First-principles data

Within r²SCAN+rVV10, cesium gadolinium mercury selenide (CsGdHgSe3) (Cmcm, no. 63) is found to have an average second-order on-site IFC of Cs atoms of 26 N/m, an average second-order on-site IFC of Gd atoms of 101 N/m, an average second-order on-site IFC of Hg atoms of 85 N/m and an average second-order on-site IFC of Se atoms of 89 N/m.
Within HSE06+SOC, PdP2 (C2/c) is found to have an intrinsic charge-carrier density (ni, 600 K) of 7.1e+15 cm^-3 and an intrinsic charge-carrier density (ni, 900 K) of 3.4e+17 cm^-3.
Within r2SCAN, Sn3(PO4)F3 (R3, no. 146) is found to have a calculated minimum direct band gap with spin-orbit coupling of 4.28 eV. In experiments on it, the band gap is 4.31 eV (powder, 295 K, diffuse reflectance).
SrAl2(PO4)2F2 (P2_12_12_1, no. 19) (evaluated at temperature T = 600 K) was studied in r2SCAN, where its 50% quantile of the κL-weighted phonon frequency distribution equals 101 cm⁻¹ and its 90% quantile of the κL-weighted phonon frequency distribution equals 424 cm⁻¹.
Within r²SCAN+U, BaYCuCoO5 (P4mm, no. 99) (evaluated at temperature T = 600 K) is found to have an upper cut-off frequency enclosing 50% of the integrated spectral thermal conductivity κ(ω) for 100 nm grains of 93 cm⁻¹ and an upper cut-off frequency enclosing 90% of the integrated spectral thermal conductivity κ(ω) for 100 nm grains of 414 cm⁻¹.
Within HSE06+SOC, electrons in AlPSe2S2 (P222) is found to have a Seebeck coefficient at 600 K and a carrier concentration of 1e+18 cm⁻³ of -650 uV/K, a Seebeck coefficient at 600 K and a carrier concentration of 1e+19 cm⁻³ of -453 uV/K, a Seebeck coefficient at 600 K and a carrier concentration of 1e+20 cm⁻³ of -262 uV/K and a Seebeck coefficient at 600 K and a carrier concentration of 1e+21 cm⁻³ of -96 uV/K.
Within HSE06, (NH4)2Cu(PO3F)2·2H2O (C2/m, no. 12) is found to have a high-frequency dielectric constant ε∞ of 2.35, an optical index n of 1.53, a Δn of 0.072, a reflectance in the transparent region below the gap of 0.044 and an electronic polarizability of 17.1 Å³ per formula unit.
monoclinic SiP2O7 was studied in r2SCAN, where its energy above the convex hull equals 0.0 meV per atom, its cohesive energy Ec equals 5.64 eV/atom and its theoretical density equals 3.08 g/cm^3. When SiP2O7 (AIII, monoclinic, P21/c) is measured, the density is 3.046 g/cm³ (single crystal, X-ray density, X-ray diffraction).
Within HSE06+SOC, p-type carriers in Ag2GeSe2S (Cmc2_1, no. 36) is found to have a Seebeck coefficient at 900 K and a carrier concentration of 1e+18 cm⁻³ of 652 uV/K, a Seebeck coefficient at 900 K and a carrier concentration of 1e+19 cm⁻³ of 479 uV/K, a Seebeck coefficient at 900 K and a carrier concentration of 1e+20 cm⁻³ of 287 uV/K and a Seebeck coefficient at 900 K and a carrier concentration of 1e+21 cm⁻³ of 138 uV/K.
Within HSE06+SOC, p-type carriers in Sc2GeSe4 (Fd-3m, no. 227) is found to have a Seebeck coefficient at 600 K and a carrier concentration of 1e+18 cm⁻³ of 691 uV/K, a Seebeck coefficient at 600 K and a carrier concentration of 1e+19 cm⁻³ of 493 uV/K, a Seebeck coefficient at 600 K and a carrier concentration of 1e+20 cm⁻³ of 297 uV/K and a Seebeck coefficient at 600 K and a carrier concentration of 1e+21 cm⁻³ of 115 uV/K.
PrSF (P4/nmm, no. 129) was studied in r2SCAN, where its ωLO,max equals 405 cm⁻¹.
Conduction electrons in barium copper oxide (BaCu2O4) (I4_1/a, no. 88) was studied in HSE06+SOC (remark: The electrons are so heavy that they may hop rather than move in bands, which the calculation assumes), where its Seebeck coefficient at 900 K and a carrier concentration of 1e+18 cm⁻³ equals -884 uV/K, its Seebeck coefficient at 900 K and a carrier concentration of 1e+19 cm⁻³ equals -686 uV/K, its Seebeck coefficient at 900 K and a carrier concentration of 1e+20 cm⁻³ equals -488 uV/K and its Seebeck coefficient at 900 K and a carrier concentration of 1e+21 cm⁻³ equals -288 uV/K.
Within r²SCAN+SOC, holes in Cu2CdSiSe2S2 (Fmm2) (remark: The undoped crystal's own electrons and holes change the coefficient by 10 μV/K or more up to 10¹⁸ per cm³ at 900 K, and the second set's often at heavier doping and lower temperature too. Those values hang on the gap, and on giving electrons and holes the same relaxation time. r2SCAN usually makes a gap too narrow. HSE06 gives these bands a gap of 1.86 eV) is found to have a highest power factor normalised by the relaxation time at 300 K of 31 ×10¹⁰ W/(m K² s), a highest power factor normalised by the relaxation time at 600 K of 67 ×10¹⁰ W/(m K² s) and a highest power factor normalised by the relaxation time at 900 K of 84 ×10¹⁰ W/(m K² s).
Within r2SCAN, ordered Hf0.5Ti0.5O2 (P2_12_12, no. 18) (evaluated at temperature T = 600 K) is found to have an upper cut-off frequency enclosing 50% of the integrated spectral thermal conductivity κ(ω) for 100 nm grains of 73 cm⁻¹ and an upper cut-off frequency enclosing 90% of the integrated spectral thermal conductivity κ(ω) for 100 nm grains of 336 cm⁻¹.
titanium vanadium carbide (Ti5VC6) (C2/m, no. 12) was studied in r2SCAN, where its max. phonon frequency equals 750 cm⁻¹, its mean phonon frequency equals 446 cm⁻¹, its Debye temperature from the mean phonon frequency equals 856 K, its maximum phonon gap equals 27 cm⁻¹, its zero-point energy correction equals 83.0 meV per atom and its cv at 298 K equals 0.563 J/(g K).
Holes in palmierite-type Ba3Nb2O8 (R-3m) was studied in HSE06+SOC, where its Seebeck coefficient at 900 K and a carrier concentration of 1e+18 cm⁻³ equals 865 uV/K, its Seebeck coefficient at 900 K and a carrier concentration of 1e+19 cm⁻³ equals 667 uV/K, its Seebeck coefficient at 900 K and a carrier concentration of 1e+20 cm⁻³ equals 468 uV/K and its Seebeck coefficient at 900 K and a carrier concentration of 1e+21 cm⁻³ equals 270 uV/K.
Si(NH3)2F4·2NH3 (Cmce) was studied in r²SCAN+rVV10, where its average vibrational frequency of the silicon atoms equals 537 cm⁻¹, its average vibrational frequency of the nitrogen atoms equals 572 cm⁻¹, its average vibrational frequency of the hydrogen atoms equals 1720 cm⁻¹ and its average vibrational frequency of the fluorine atoms equals 331 cm⁻¹.
MgRuSn4 (I4/mcm) was studied in r2SCAN, where its one-dimensional r.m.s. amplitude of vibration of magnesium atoms at 0 K equals 0.059 Å, its one-dimensional r.m.s. amplitude of vibration of ruthenium atoms at 0 K equals 0.035 Å and its one-dimensional r.m.s. amplitude of vibration of tin atoms at 0 K equals 0.037 Å.
Within r²SCAN and HSE06, SrMnAsF (P4/nmm) is found to have a static relative permittivity of 12.
ordered Sn0.5Ge0.5S (Pmc2_1, no. 26) (evaluated at temperature T = 300 K) was studied in r²SCAN+rVV10, where its cubic anharmonic force as a percentage of the harmonic force at classical thermal displacements equals 20, its percentage contribution of four-phonon processes to the scattering of heat-carrying phonons equals 9 and its coherences' conductivity κC as a percentage of total lattice thermal conductivity equals 4.
Within r²SCAN+SOC, conduction electrons in LaCuOTe (P4/nmm, no. 129) is found to have a highest power factor normalised by the relaxation time at 300 K of 11 ×10¹⁰ W/(m K² s), a highest power factor normalised by the relaxation time at 600 K of 28 ×10¹⁰ W/(m K² s) and a highest power factor normalised by the relaxation time at 900 K of 42 ×10¹⁰ W/(m K² s).
magnesium iron fluoride (MgFeF4) (Cmmm, no. 65) was studied in r²SCAN+U, where its phonon contribution to the Helmholtz free energy (T = 50 K) equals 53 meV per atom, its phonon contribution to the Helmholtz free energy (T = 100 K) equals 52 meV per atom, its phonon contribution to the Helmholtz free energy (T = 200 K) equals 42 meV per atom, its phonon contribution to the Helmholtz free energy (T = 298 K) equals 23 meV per atom, its phonon contribution to the Helmholtz free energy (T = 600 K) equals -72 meV per atom and its phonon contribution to the Helmholtz free energy (T = 1000 K) equals -257 meV per atom.
Within r²SCAN+rVV10, lanthanum hafnium antimonide (La3HfSb5) (P6_3/mcm, no. 193) is found to have a one-dimensional r.m.s. amplitude of vibration of lanthanum atoms at 0 K of 0.037 Å, a one-dimensional r.m.s. amplitude of vibration of hafnium atoms at 0 K of 0.032 Å and a one-dimensional r.m.s. amplitude of vibration of antimony atoms at 0 K of 0.038 Å.
Within r²SCAN+rVV10, Dy(OH)2Cl (P2_1/m, no. 11) is found to have a one-dimensional r.m.s. amplitude of vibration of dysprosium atoms at 0 K of 0.033 Å, a one-dimensional r.m.s. amplitude of vibration of oxygen atoms at 0 K of 0.057 Å, a one-dimensional r.m.s. amplitude of vibration of hydrogen atoms at 0 K of 0.139 Å and a one-dimensional r.m.s. amplitude of vibration of chlorine atoms at 0 K of 0.057 Å.
Within r2SCAN, molybdenum gallium carbide (Mo2Ga2C) (P6_3/mmc, no. 194) (evaluated at temperature T = 300 K) (remark: metallic, and in good metals electrons carry most of the heat; the lattice part leaves out scattering by electrons, so may be too high) is found to have an electronic thermal conductivity κe at 300 K estimated using the Wiedemann-Franz law of 27 W m-1 K-1, a lattice thermal conductivity (kL) of 8.4 W m-1 K-1, a monoisotopic lattice thermal conductivity of 8.8 W m-1 K-1, a lattice thermal conductivity of a polycrystal with 100 nm grains of 5.6 W m-1 K-1, a thermal diffusivity α (lattice only) of 3.4 mm²/s, an isochoric volumetric heat capacity of 2.45 MJ/(m³ K) and an anharmonic linewidth/frequency (heat-capacity-weighted, %) of 1.2.
Conduction electrons in Al4GeO8 (C2/m, no. 12) was studied in r²SCAN+SOC, where its highest power factor normalised by the relaxation time at 300 K equals 2.7 ×10¹⁰ W/(m K² s), its highest power factor normalised by the relaxation time at 600 K equals 7.5 ×10¹⁰ W/(m K² s) and its highest power factor normalised by the relaxation time at 900 K equals 13 ×10¹⁰ W/(m K² s).
strontium copper sulfide (Sr2Cu2S3) (C2/m, no. 12) (evaluated at temperature T = 300 K) was studied in r2SCAN, where its lattice thermal conductivity κL of an individual 100 nm crystallite along the a axis equals 2.0 W m-1 K-1, its phonon thermal conductivity in the b direction inside one 100 nm grain equals 3.4 W m-1 K-1 and its grain-interior phonon thermal conductivity parallel to c at 100 nm grain size equals 1.4 W m-1 K-1.
Within r2SCAN, juangodoyite Na2Cu(CO3)2 (P21/c) (at 300 K) is found to have a lattice thermal conductivity κL of an individual 100 nm crystallite along the a axis of 1.0 W m-1 K-1, a phonon thermal conductivity in the b direction inside one 100 nm grain of 1.7 W m-1 K-1 and a grain-interior phonon thermal conductivity parallel to c at 100 nm grain size of 1.4 W m-1 K-1.
Within r²SCAN+rVV10, NaBNH5 (Pbca) (remark: without LO-TO splitting) is found to have a top zone-centre optical mode of 3542 cm⁻¹.
Within r²SCAN+SOC, conduction electrons in aluminate sodalite Sr4Al6O12Se is found to have a Seebeck coefficient at 300 K and a carrier concentration of 1e+18 cm⁻³ of -380 uV/K, a Seebeck coefficient at 300 K and a carrier concentration of 1e+19 cm⁻³ of -192 uV/K and a Seebeck coefficient at 300 K and a carrier concentration of 1e+20 cm⁻³ of -58 uV/K.
MgB12C2 (Imma, no. 74) was studied in r2SCAN, where its average vibrational frequency of the magnesium atoms equals 224 cm⁻¹, its average vibrational frequency of the boron atoms equals 754 cm⁻¹ and its average vibrational frequency of the carbon atoms equals 733 cm⁻¹.
MgSnAsP (I212121) was studied in r²SCAN and r²SCAN+rVV10 (remark: signs depend on the cell's orientation), where its ionic contribution to the Pockels coefficient r63 equals 0.70 pm/V, its ionic contribution to the Pockels coefficient r41 equals 0.55 pm/V and its ionic contribution to the Pockels coefficient r52 equals 0.72 pm/V.